| compound | symmetry | system | experiment | theory | result |
|---|---|---|---|---|---|
| ErOI | P4/nmm | temperature: 300 | - | Boltzmann equation in PET-OMat, on a structure that the potential relaxed and DFT didn't | directionally averaged lattice contribution to the thermal conductivity at 300 K (MLFF + BTE) 4.31 W/m-K; lattice contribution to the thermal conductivity at 300 K, maximum over all directions (Boltzmann transport, machine-learnt potential) 6.38 W/m-K; MLIP-BTE phonon thermal conductivity at 300 K, minimised over all directions 0.17 W/m-K; highest-to-lowest directional ratio of lattice thermal conductivity κ_l at 300 K obtained by solving the BTE with a machine learning potential (MLP) 36.94; κ_L,avg (300 K, isotopically pure, BTE, MLIP) 4.32 W/m-K; mean ratio of phonon linewidth to phonon frequency at 300 K from the Boltzmann equation with MLIP force constants 2.6 % |
| Rb4UO5 | I4 | temperature: 300 | - | Boltzmann equation in PET-OMat, on a structure that the potential relaxed and DFT didn't | directionally averaged lattice contribution to the thermal conductivity at 300 K (MLFF + BTE) 1.38 W/m-K; lattice contribution to the thermal conductivity at 300 K, maximum over all directions (Boltzmann transport, machine-learnt potential) 1.47 W/m-K; MLIP-BTE phonon thermal conductivity at 300 K, minimised over all directions 1.30 W/m-K; highest-to-lowest directional ratio of lattice thermal conductivity κ_l at 300 K obtained by solving the BTE with a machine learning potential (MLP) 1.13; κ_L,avg (300 K, isotopically pure, BTE, MLIP) 1.39 W/m-K; mean ratio of phonon linewidth to phonon frequency at 300 K from the Boltzmann equation with MLIP force constants 5.6 % |
| Ba3UO6 | No. 148 | temperature: 300 | - | Boltzmann equation in PET-OMat, on a structure that the potential relaxed and DFT didn't | directionally averaged lattice contribution to the thermal conductivity at 300 K (MLFF + BTE) 3.15 W/m-K; lattice contribution to the thermal conductivity at 300 K, maximum over all directions (Boltzmann transport, machine-learnt potential) 3.31 W/m-K; MLIP-BTE phonon thermal conductivity at 300 K, minimised over all directions 2.82 W/m-K; highest-to-lowest directional ratio of lattice thermal conductivity κ_l at 300 K obtained by solving the BTE with a machine learning potential (MLP) 1.17; κ_L,avg (300 K, isotopically pure, BTE, MLIP) 3.15 W/m-K; mean ratio of phonon linewidth to phonon frequency at 300 K from the Boltzmann equation with MLIP force constants 3.2 % |
| α-quartz SiO2 | P3221 | temperature: 300 | thermal conductivity 7.69 W/(m K) (alpha-quartz, polycrystal, 298 K) | Boltzmann equation in PET-MAD, on a structure that the potential relaxed and DFT didn't | directionally averaged lattice contribution to the thermal conductivity at 300 K (MLFF + BTE) 6.65 W/m-K; lattice contribution to the thermal conductivity at 300 K, maximum over all directions (Boltzmann transport, machine-learnt potential) 9.85 W/m-K; MLIP-BTE phonon thermal conductivity at 300 K, minimised over all directions 5.06 W/m-K; highest-to-lowest directional ratio of lattice thermal conductivity κ_l at 300 K obtained by solving the BTE with a machine learning potential (MLP) 1.95; κ_L,avg (300 K, isotopically pure, BTE, MLIP) 6.67 W/m-K; mean ratio of phonon linewidth to phonon frequency at 300 K from the Boltzmann equation with MLIP force constants 1.9 % |
| rhombohedral lanthanum aluminium oxide | No. 167 | temperature: 300, grain: 20 | thermal conductivity 9 W/(m K) (295 K) | Boltzmann equation in PET-MAD, on a structure that the potential relaxed and DFT didn't | directionally averaged lattice contribution to the thermal conductivity at 300 K (MLFF + BTE) 11.68 W/m-K; lattice contribution to the thermal conductivity at 300 K, maximum over all directions (Boltzmann transport, machine-learnt potential) 12.79 W/m-K; MLIP-BTE phonon thermal conductivity at 300 K, minimised over all directions 11.12 W/m-K; highest-to-lowest directional ratio of lattice thermal conductivity κ_l at 300 K obtained by solving the BTE with a machine learning potential (MLP) 1.15; κ_L,avg (300 K, isotopically pure, BTE, MLIP) 11.69 W/m-K; mean ratio of phonon linewidth to phonon frequency at 300 K from the Boltzmann equation with MLIP force constants 2.1 % |
| sodium iodate (NaIO3) | No. 62 | temperature: 300 | - | Boltzmann equation in PET-MAD, on a structure that the potential relaxed and DFT didn't | directionally averaged lattice contribution to the thermal conductivity at 300 K (MLFF + BTE) 1.82 W/m-K; lattice contribution to the thermal conductivity at 300 K, maximum over all directions (Boltzmann transport, machine-learnt potential) 1.92 W/m-K; MLIP-BTE phonon thermal conductivity at 300 K, minimised over all directions 1.76 W/m-K; highest-to-lowest directional ratio of lattice thermal conductivity κ_l at 300 K obtained by solving the BTE with a machine learning potential (MLP) 1.09; κ_L,avg (300 K, isotopically pure, BTE, MLIP) 1.83 W/m-K; mean ratio of phonon linewidth to phonon frequency at 300 K from the Boltzmann equation with MLIP force constants 3.5 % |
| Mg2ZnF6 | P321 | temperature: 300 | - | Boltzmann equation in PET-MAD, on a structure that the potential relaxed and DFT didn't | directionally averaged lattice contribution to the thermal conductivity at 300 K (MLFF + BTE) 5.25 W/m-K; lattice contribution to the thermal conductivity at 300 K, maximum over all directions (Boltzmann transport, machine-learnt potential) 5.27 W/m-K; MLIP-BTE phonon thermal conductivity at 300 K, minimised over all directions 5.19 W/m-K; highest-to-lowest directional ratio of lattice thermal conductivity κ_l at 300 K obtained by solving the BTE with a machine learning potential (MLP) 1.02; κ_L,avg (300 K, isotopically pure, BTE, MLIP) 5.32 W/m-K; mean ratio of phonon linewidth to phonon frequency at 300 K from the Boltzmann equation with MLIP force constants 1.8 % |
| BaLaAgCl6 | No. 174 | temperature: 300 | - | Boltzmann equation in PET-OMat, on a structure that the potential relaxed and DFT didn't | directionally averaged lattice contribution to the thermal conductivity at 300 K (MLFF + BTE) 0.72 W/m-K; lattice contribution to the thermal conductivity at 300 K, maximum over all directions (Boltzmann transport, machine-learnt potential) 0.91 W/m-K; MLIP-BTE phonon thermal conductivity at 300 K, minimised over all directions 0.63 W/m-K; highest-to-lowest directional ratio of lattice thermal conductivity κ_l at 300 K obtained by solving the BTE with a machine learning potential (MLP) 1.45; κ_L,avg (300 K, isotopically pure, BTE, MLIP) 0.72 W/m-K; mean ratio of phonon linewidth to phonon frequency at 300 K from the Boltzmann equation with MLIP force constants 7.0 % |
| scandium orthotantalate (ScTaO4) | No. 12 | temperature: 300 | - | Boltzmann equation in PET-OMAD, on a structure that the potential relaxed and DFT didn't | directionally averaged lattice contribution to the thermal conductivity at 300 K (MLFF + BTE) 9.05 W/m-K; lattice contribution to the thermal conductivity at 300 K, maximum over all directions (Boltzmann transport, machine-learnt potential) 13.96 W/m-K; MLIP-BTE phonon thermal conductivity at 300 K, minimised over all directions 5.90 W/m-K; highest-to-lowest directional ratio of lattice thermal conductivity κ_l at 300 K obtained by solving the BTE with a machine learning potential (MLP) 2.37; κ_L,avg (300 K, isotopically pure, BTE, MLIP) 9.06 W/m-K; mean ratio of phonon linewidth to phonon frequency at 300 K from the Boltzmann equation with MLIP force constants 2.0 % |
| KZnAs | No. 194 | temperature: 300 | - | Boltzmann equation in PET-MAD, on a structure that the potential relaxed and DFT didn't | directionally averaged lattice contribution to the thermal conductivity at 300 K (MLFF + BTE) 4.75 W/m-K; lattice contribution to the thermal conductivity at 300 K, maximum over all directions (Boltzmann transport, machine-learnt potential) 6.33 W/m-K; MLIP-BTE phonon thermal conductivity at 300 K, minimised over all directions 1.60 W/m-K; highest-to-lowest directional ratio of lattice thermal conductivity κ_l at 300 K obtained by solving the BTE with a machine learning potential (MLP) 3.95; κ_L,avg (300 K, isotopically pure, BTE, MLIP) 4.85 W/m-K; mean ratio of phonon linewidth to phonon frequency at 300 K from the Boltzmann equation with MLIP force constants 1.5 % |
| PbSb2O6-type calcium metaantimonate | No. 162 | temperature: 300 | - | Boltzmann equation in PET-MAD, on a structure that the potential relaxed and DFT didn't | directionally averaged lattice contribution to the thermal conductivity at 300 K (MLFF + BTE) 14.39 W/m-K; lattice contribution to the thermal conductivity at 300 K, maximum over all directions (Boltzmann transport, machine-learnt potential) 18.29 W/m-K; MLIP-BTE phonon thermal conductivity at 300 K, minimised over all directions 6.57 W/m-K; highest-to-lowest directional ratio of lattice thermal conductivity κ_l at 300 K obtained by solving the BTE with a machine learning potential (MLP) 2.78; κ_L,avg (300 K, isotopically pure, BTE, MLIP) 14.56 W/m-K; mean ratio of phonon linewidth to phonon frequency at 300 K from the Boltzmann equation with MLIP force constants 0.8 % |
| lithium aluminum tetrafluoride (LiAlF4) | No. 14 | temperature: 300 | - | Boltzmann equation in PET-MAD, on a structure that the potential relaxed and DFT didn't | directionally averaged lattice contribution to the thermal conductivity at 300 K (MLFF + BTE) 6.29 W/m-K; lattice contribution to the thermal conductivity at 300 K, maximum over all directions (Boltzmann transport, machine-learnt potential) 9.43 W/m-K; MLIP-BTE phonon thermal conductivity at 300 K, minimised over all directions 3.25 W/m-K; highest-to-lowest directional ratio of lattice thermal conductivity κ_l at 300 K obtained by solving the BTE with a machine learning potential (MLP) 2.90; κ_L,avg (300 K, isotopically pure, BTE, MLIP) 6.32 W/m-K; mean ratio of phonon linewidth to phonon frequency at 300 K from the Boltzmann equation with MLIP force constants 2.5 % |
| Be2Nb2O5 | No. 160 | temperature: 300, grain: 20 | - | Boltzmann equation in PET-MAD, on a structure that the potential relaxed and DFT didn't | directionally averaged lattice contribution to the thermal conductivity at 300 K (MLFF + BTE) 34.75 W/m-K; κ_L,avg (300 K, isotopically pure, BTE, MLIP) 35.35 W/m-K; mean ratio of phonon linewidth to phonon frequency at 300 K from the Boltzmann equation with MLIP force constants 1.5 %; fractional contribution of the wave-like channel to κ_ph at T = 300 K from the BTE using a machine-learning potential (MLP) 1 %; relative contribution of four-phonon processes to the scattering of heat-carrying modes at 300 K, from the Boltzmann transport equation with a machine-learned potential 13 %; thermal-conductivity-weighted median phonon mean free path at 300 K from the BTE with a machine-learning interatomic potential 32.5 nm |
| PbHfB2O6 | No. 148 | temperature: 300 | - | Boltzmann equation in PET-OMat (on a structure that the potential relaxed and DFT didn't) | directionally averaged lattice contribution to the thermal conductivity at 300 K (MLFF + BTE) 2.10 W/m-K; lattice contribution to the thermal conductivity at 300 K, maximum over all directions (Boltzmann transport, machine-learnt potential) 2.30 W/m-K; MLIP-BTE phonon thermal conductivity at 300 K, minimised over all directions 1.70 W/m-K; highest-to-lowest directional ratio of lattice thermal conductivity κ_l at 300 K obtained by solving the BTE with a machine learning potential (MLP) 1.33; κ_L,avg (300 K, isotopically pure, BTE, MLIP) 2.10 W/m-K; mean ratio of phonon linewidth to phonon frequency at 300 K from the Boltzmann equation with MLIP force constants 3.3 % |
| SrBeAsP | No. 11 | temperature: 300 | - | Boltzmann equation in PET-OMAD (on a structure that the potential relaxed and DFT didn't) | directionally averaged lattice contribution to the thermal conductivity at 300 K (MLFF + BTE) 4.80 W/m-K; lattice contribution to the thermal conductivity at 300 K, maximum over all directions (Boltzmann transport, machine-learnt potential) 6.70 W/m-K; MLIP-BTE phonon thermal conductivity at 300 K, minimised over all directions 2.10 W/m-K; highest-to-lowest directional ratio of lattice thermal conductivity κ_l at 300 K obtained by solving the BTE with a machine learning potential (MLP) 3.22; κ_L,avg (300 K, isotopically pure, BTE, MLIP) 4.80 W/m-K; mean ratio of phonon linewidth to phonon frequency at 300 K from the Boltzmann equation with MLIP force constants 1.5 % |
| ZnBe2N2 | No. 166 | temperature: 300 | - | Boltzmann equation in PET-MAD, on a structure that the potential relaxed and DFT didn't | directionally averaged lattice contribution to the thermal conductivity at 300 K (MLFF + BTE) 50.23 W/m-K; lattice contribution to the thermal conductivity at 300 K, maximum over all directions (Boltzmann transport, machine-learnt potential) 58.13 W/m-K; MLIP-BTE phonon thermal conductivity at 300 K, minimised over all directions 34.44 W/m-K; highest-to-lowest directional ratio of lattice thermal conductivity κ_l at 300 K obtained by solving the BTE with a machine learning potential (MLP) 1.69; κ_L,avg (300 K, isotopically pure, BTE, MLIP) 57.56 W/m-K; mean ratio of phonon linewidth to phonon frequency at 300 K from the Boltzmann equation with MLIP force constants 0.7 % |
| BaCaAs2 | P-62m | temperature: 300 | - | Boltzmann equation in PET-MAD, on a structure that the potential relaxed and DFT didn't | directionally averaged lattice contribution to the thermal conductivity at 300 K (MLFF + BTE) 1.51 W/m-K; lattice contribution to the thermal conductivity at 300 K, maximum over all directions (Boltzmann transport, machine-learnt potential) 1.53 W/m-K; MLIP-BTE phonon thermal conductivity at 300 K, minimised over all directions 1.46 W/m-K; highest-to-lowest directional ratio of lattice thermal conductivity κ_l at 300 K obtained by solving the BTE with a machine learning potential (MLP) 1.05; κ_L,avg (300 K, isotopically pure, BTE, MLIP) 1.51 W/m-K; mean ratio of phonon linewidth to phonon frequency at 300 K from the Boltzmann equation with MLIP force constants 3.0 % |
| AlHfF7 | P21 | temperature: 300 | - | Boltzmann equation in PET-MAD, on a structure that the potential relaxed and DFT didn't | directionally averaged lattice contribution to the thermal conductivity at 300 K (MLFF + BTE) 4.59 W/m-K; lattice contribution to the thermal conductivity at 300 K, maximum over all directions (Boltzmann transport, machine-learnt potential) 5.04 W/m-K; MLIP-BTE phonon thermal conductivity at 300 K, minimised over all directions 4.29 W/m-K; highest-to-lowest directional ratio of lattice thermal conductivity κ_l at 300 K obtained by solving the BTE with a machine learning potential (MLP) 1.18; κ_L,avg (300 K, isotopically pure, BTE, MLIP) 4.59 W/m-K; mean ratio of phonon linewidth to phonon frequency at 300 K from the Boltzmann equation with MLIP force constants 2.1 % |
| CsLi2PS4 | No. 121 | temperature: 300 | - | Boltzmann equation in PET-MAD, on a structure that the potential relaxed and DFT didn't | directionally averaged lattice contribution to the thermal conductivity at 300 K (MLFF + BTE) 1.30 W/m-K; lattice contribution to the thermal conductivity at 300 K, maximum over all directions (Boltzmann transport, machine-learnt potential) 1.31 W/m-K; MLIP-BTE phonon thermal conductivity at 300 K, minimised over all directions 1.29 W/m-K; highest-to-lowest directional ratio of lattice thermal conductivity κ_l at 300 K obtained by solving the BTE with a machine learning potential (MLP) 1.02; κ_L,avg (300 K, isotopically pure, BTE, MLIP) 1.30 W/m-K; mean ratio of phonon linewidth to phonon frequency at 300 K from the Boltzmann equation with MLIP force constants 7.9 % |
| PtTiO4 | No. 65 | temperature: 300, grain: 20 | - | Boltzmann equation in PET-MAD, on a structure that the potential relaxed and DFT didn't | directionally averaged lattice contribution to the thermal conductivity at 300 K (MLFF + BTE) 26.52 W/m-K; lattice contribution to the thermal conductivity at 300 K, maximum over all directions (Boltzmann transport, machine-learnt potential) 43.53 W/m-K; MLIP-BTE phonon thermal conductivity at 300 K, minimised over all directions 16.12 W/m-K; highest-to-lowest directional ratio of lattice thermal conductivity κ_l at 300 K obtained by solving the BTE with a machine learning potential (MLP) 2.70; κ_L,avg (300 K, isotopically pure, BTE, MLIP) 26.71 W/m-K; mean ratio of phonon linewidth to phonon frequency at 300 K from the Boltzmann equation with MLIP force constants 2.2 % |
| sodium borofluoride (NaBF4) | No. 88 | temperature: 300 | NaBF4 (Cmcm): thermal conductivity 0.8 W/(m K) (polycrystal, 95% dense, 295 K, laser flash) | Boltzmann equation in PET-MAD, on a structure that the potential relaxed and DFT didn't | directionally averaged lattice contribution to the thermal conductivity at 300 K (MLFF + BTE) 0.96 W/m-K; lattice contribution to the thermal conductivity at 300 K, maximum over all directions (Boltzmann transport, machine-learnt potential) 1.07 W/m-K; MLIP-BTE phonon thermal conductivity at 300 K, minimised over all directions 0.75 W/m-K; highest-to-lowest directional ratio of lattice thermal conductivity κ_l at 300 K obtained by solving the BTE with a machine learning potential (MLP) 1.43; κ_L,avg (300 K, isotopically pure, BTE, MLIP) 1.00 W/m-K; mean ratio of phonon linewidth to phonon frequency at 300 K from the Boltzmann equation with MLIP force constants 7.5 % |
| KLaF4 | P4/mmm | temperature: 300 | - | Boltzmann equation in PET-MAD, on a structure that the potential relaxed and DFT didn't | directionally averaged lattice contribution to the thermal conductivity at 300 K (MLFF + BTE) 4.91 W/m-K; lattice contribution to the thermal conductivity at 300 K, maximum over all directions (Boltzmann transport, machine-learnt potential) 5.92 W/m-K; MLIP-BTE phonon thermal conductivity at 300 K, minimised over all directions 2.89 W/m-K; highest-to-lowest directional ratio of lattice thermal conductivity κ_l at 300 K obtained by solving the BTE with a machine learning potential (MLP) 2.05; κ_L,avg (300 K, isotopically pure, BTE, MLIP) 4.92 W/m-K; mean ratio of phonon linewidth to phonon frequency at 300 K from the Boltzmann equation with MLIP force constants 3.3 % |
| K2Ni2PdTe4 | No. 70 | temperature: 300 | - | Boltzmann equation in PET-OMat, on a structure that the potential relaxed and DFT didn't | directionally averaged lattice contribution to the thermal conductivity at 300 K (MLFF + BTE) 0.40 W/m-K; lattice contribution to the thermal conductivity at 300 K, maximum over all directions (Boltzmann transport, machine-learnt potential) 0.51 W/m-K; MLIP-BTE phonon thermal conductivity at 300 K, minimised over all directions 0.22 W/m-K; highest-to-lowest directional ratio of lattice thermal conductivity κ_l at 300 K obtained by solving the BTE with a machine learning potential (MLP) 2.32; κ_L,avg (300 K, isotopically pure, BTE, MLIP) 0.40 W/m-K; mean ratio of phonon linewidth to phonon frequency at 300 K from the Boltzmann equation with MLIP force constants 6.9 % |
| cadmium tetraphosphide (CdP4) | No. 14 | temperature: 300 | - | Boltzmann equation in PET-MAD, on a structure that the potential relaxed and DFT didn't | directionally averaged lattice contribution to the thermal conductivity at 300 K (MLFF + BTE) 1.12 W/m-K; lattice contribution to the thermal conductivity at 300 K, maximum over all directions (Boltzmann transport, machine-learnt potential) 1.41 W/m-K; MLIP-BTE phonon thermal conductivity at 300 K, minimised over all directions 0.73 W/m-K; highest-to-lowest directional ratio of lattice thermal conductivity κ_l at 300 K obtained by solving the BTE with a machine learning potential (MLP) 1.94; κ_L,avg (300 K, isotopically pure, BTE, MLIP) 1.12 W/m-K; mean ratio of phonon linewidth to phonon frequency at 300 K from the Boltzmann equation with MLIP force constants 4.5 % |